When gray tin (Sn) (-2.4% axial strain in the [110] direction) is calculated with DFT (PBEsol), the speed of sound (longitudinal, polycrystalline) is 3.607 km s⁻¹, the speed of sound (shear waves, polycrystal) is 1.970 km s⁻¹ and the elastic-constant Debye temperature TD is 201.2 K. Experiment gives unstrained Sn (I41/amd) a longitudinal speed of sound of 3.32 km/s (polycrystal, 295 K) and a transverse speed of sound of 1670 m/s (298 K, rolled). Experiment gives unstrained Sn (gray, Fd-3m) a Debye temperature of 210 K (calorimetric, low-temperature limit).
When B1 ScAs is calculated with PET-OMAD-S (machine-learned potential), the speed of sound (longitudinal, polycrystalline) is 5.598 km s⁻¹, the speed of sound (shear waves, polycrystal) is 3.196 km s⁻¹ and the elastic-constant Debye temperature TD is 390.7 K.